{"formula": "TiNbB₄", "sg": "#191", "xc": "PET-OMAD-S (machine-learned potential)", "stiffness matrix element C44 [GPa]": 234.1, "isotropic Poisson ratio (VRH)": 0.152, "longitudinal wave velocity of the polycrystalline aggregate [km/s]": 9.630, "polycrystalline transverse sound velocity [km/s]": 6.166, "θD from elastic constants [K]": 979.7}
{"formula": "chalcopyrite ZnSiAs2", "sg": "I-42d", "case": "on the lattice of ZnGeAs2", "xc": "PET-OMAD-S (machine-learned potential)", "stiffness matrix element C44 [GPa]": 54.43, "isotropic Poisson ratio (VRH)": 0.207, "longitudinal wave velocity of the polycrystalline aggregate [km/s]": 5.051, "polycrystalline transverse sound velocity [km/s]": 3.071, "θD from elastic constants [K]": 358.2, "lab value": "unstrained ZnSiAs2 (chalcopyrite, I-42d): Debye temperature = 347 K (calorimetric, 0 K value, low-temperature specific heat)"}
{"formula": "TiNbCN", "sg": "#156", "xc": "PET-MAD-S 1.6 (machine-learned potential)", "stiffness matrix element C44 [GPa]": 85.46}
{"formula": "Sn₂GeSeTe₂", "sg": "#164", "xc": "PET-MAD-S 1.6 (machine-learned potential)", "stiffness matrix element C44 [GPa]": 40.05, "isotropic Poisson ratio (VRH)": 0.249, "longitudinal wave velocity of the polycrystalline aggregate [km/s]": 3.543, "polycrystalline transverse sound velocity [km/s]": 2.049, "θD from elastic constants [K]": 221.0}
{"formula": "wurtzite GaN", "sg": "P63mc", "xc": "MACE-MPA-0 (machine-learned potential)", "stiffness matrix element C44 [GPa]": 83.61, "isotropic Poisson ratio (VRH)": 0.230, "Vickers hardness predicted by an empirical model [GPa]": 15.41, "longitudinal wave velocity of the polycrystalline aggregate [km/s]": 6.994, "polycrystalline transverse sound velocity [km/s]": 4.139, "θD from elastic constants [K]": 601.8, "lab value": "C44 = 105 GPa (wurtzite), Poisson's ratio = 0.183 (298 K), microindentation hardness = 12 GPa (300 K), longitudinal speed of sound = 8 km/s (wurtzite), transverse speed of sound = 4.44 km/s (from the single-crystal elastic constants), Debye temperature = 600 K (wurtzite)"}
{"formula": "Ag₂HgO₂", "sg": "#139", "xc": "MACE-MPA-0 (machine-learned potential)", "stiffness matrix element C44 [GPa]": 10.70}
{"formula": "ordered Hg₀.₂₅Zn₀.₇₅Te", "sg": "#156", "xc": "PET-OMat-S+D3(BJ) (machine-learned potential)", "stiffness matrix element C44 [GPa]": 15.52, "isotropic Poisson ratio (VRH)": 0.325, "longitudinal wave velocity of the polycrystalline aggregate [km/s]": 3.311, "polycrystalline transverse sound velocity [km/s]": 1.686, "θD from elastic constants [K]": 181.3}
{"formula": "Co₂PtNi", "sg": "#160", "xc": "MACE-MPA-0 (machine-learned potential)", "stiffness matrix element C44 [GPa]": 84.56, "isotropic Poisson ratio (VRH)": 0.297, "longitudinal wave velocity of the polycrystalline aggregate [km/s]": 5.249, "polycrystalline transverse sound velocity [km/s]": 2.818, "θD from elastic constants [K]": 403.4}
{"formula": "CsSnI₂Br perovskite", "sg": "#123", "xc": "GGA-PBEsol", "stiffness matrix element C44 [GPa]": 4.82, "isotropic Poisson ratio (VRH)": 0.305, "longitudinal wave velocity of the polycrystalline aggregate [km/s]": 2.643, "polycrystalline transverse sound velocity [km/s]": 1.401, "θD from elastic constants [K]": 132.1}
{"formula": "SrZnO₂", "sg": "#123", "xc": "MACE-MPA-0 (machine-learned potential)", "stiffness matrix element C44 [GPa]": 57.38, "isotropic Poisson ratio (VRH)": 0.271, "longitudinal wave velocity of the polycrystalline aggregate [km/s]": 5.849, "polycrystalline transverse sound velocity [km/s]": 3.280, "θD from elastic constants [K]": 448.5}
{"formula": "Ce2ZrS6", "sg": "P-3m1", "xc": "SevenNet-0 (machine-learned potential)", "stiffness matrix element C44 [GPa]": 26.63, "isotropic Poisson ratio (VRH)": 0.387, "longitudinal wave velocity of the polycrystalline aggregate [km/s]": 4.802, "polycrystalline transverse sound velocity [km/s]": 2.064, "θD from elastic constants [K]": 245.5}
{"formula": "cubic perovskite KPbBr₃", "sg": "#221", "xc": "r²SCAN", "stiffness matrix element C44 [GPa]": 3.49, "isotropic Poisson ratio (VRH)": 0.329}
{"formula": "ordered GaSe₀.₇₅S₀.₂₅", "sg": "#156", "xc": "MACE-MPA-0+D3(BJ) (machine-learned potential)", "stiffness matrix element C44 [GPa]": 12.61, "isotropic Poisson ratio (VRH)": 0.254}
{"formula": "ordered BiTe₀.₅Se₀.₅", "sg": "#156", "xc": "GFN1-xTB (tight binding)", "stiffness matrix element C44 [GPa]": 24.47}
{"formula": "SnCdSeTe", "sg": "#160", "xc": "PET-OMAD-S (machine-learned potential)", "stiffness matrix element C44 [GPa]": 21.05, "isotropic Poisson ratio (VRH)": 0.360, "longitudinal wave velocity of the polycrystalline aggregate [km/s]": 3.267, "polycrystalline transverse sound velocity [km/s]": 1.527, "θD from elastic constants [K]": 171.6}
{"formula": "rock salt InAs", "sg": "#225", "xc": "GGA-PBE", "stiffness matrix element C44 [GPa]": 15.28, "isotropic Poisson ratio (VRH)": 0.321, "longitudinal wave velocity of the polycrystalline aggregate [km/s]": 3.792, "polycrystalline transverse sound velocity [km/s]": 1.946, "θD from elastic constants [K]": 225.7, "lab value": "InAs (F-43m): Poisson's ratio = 0.3, longitudinal speed of sound = 4.28 km/s, transverse speed of sound = 2.35 km/s; InAs (sphalerite, F-43m): Debye temperature = 249 K (0 K)"}
{"formula": "InGaAsSb", "sg": "#160", "xc": "PET-MAD-S 1.6 (machine-learned potential)", "stiffness matrix element C44 [GPa]": 24.86, "isotropic Poisson ratio (VRH)": 0.270, "Vickers hardness predicted by an empirical model [GPa]": 4.216, "longitudinal wave velocity of the polycrystalline aggregate [km/s]": 4.007, "polycrystalline transverse sound velocity [km/s]": 2.248, "θD from elastic constants [K]": 243.4}
{"formula": "CsLuF4", "sg": "R-3m", "xc": "GGA-PBEsol", "stiffness matrix element C44 [GPa]": 29.17, "isotropic Poisson ratio (VRH)": 0.302, "longitudinal wave velocity of the polycrystalline aggregate [km/s]": 3.915, "polycrystalline transverse sound velocity [km/s]": 2.085, "θD from elastic constants [K]": 269.4}
{"formula": "PbB₂GeO₆", "sg": "#148", "xc": "SevenNet-0 (machine-learned potential)", "stiffness matrix element C44 [GPa]": 35.86, "isotropic Poisson ratio (VRH)": 0.314, "longitudinal wave velocity of the polycrystalline aggregate [km/s]": 5.604, "polycrystalline transverse sound velocity [km/s]": 2.917, "θD from elastic constants [K]": 431.7}
{"formula": "YLuAl₂O₆", "sg": "#164", "xc": "MACE-MPA-0+D3(BJ) (machine-learned potential)", "stiffness matrix element C44 [GPa]": 142.9}
{"formula": "Cd4Hg2STe5", "sg": "P3m1", "xc": "MACE-MPA-0 (machine-learned potential)", "stiffness matrix element C44 [GPa]": 10.32, "isotropic Poisson ratio (VRH)": 0.340, "longitudinal wave velocity of the polycrystalline aggregate [km/s]": 2.904, "polycrystalline transverse sound velocity [km/s]": 1.431, "θD from elastic constants [K]": 145.9}
{"formula": "Co₂ZrTiO₆", "sg": "#146", "xc": "SevenNet-l3i5 (machine-learned potential)", "stiffness matrix element C44 [GPa]": 36.85, "isotropic Poisson ratio (VRH)": 0.368, "longitudinal wave velocity of the polycrystalline aggregate [km/s]": 6.404, "polycrystalline transverse sound velocity [km/s]": 2.929, "θD from elastic constants [K]": 438.4}
{"formula": "VTa2MoSi8", "sg": "P4/mmm", "xc": "PET-OMat-S (machine-learned potential)", "stiffness matrix element C44 [GPa]": 170.9}
{"formula": "In₃PAs₂", "sg": "#119", "xc": "GGA-PBE", "stiffness matrix element C44 [GPa]": 35.28, "isotropic Poisson ratio (VRH)": 0.279, "Vickers hardness predicted by an empirical model [GPa]": 4.042, "longitudinal wave velocity of the polycrystalline aggregate [km/s]": 4.143, "polycrystalline transverse sound velocity [km/s]": 2.293, "θD from elastic constants [K]": 248.8}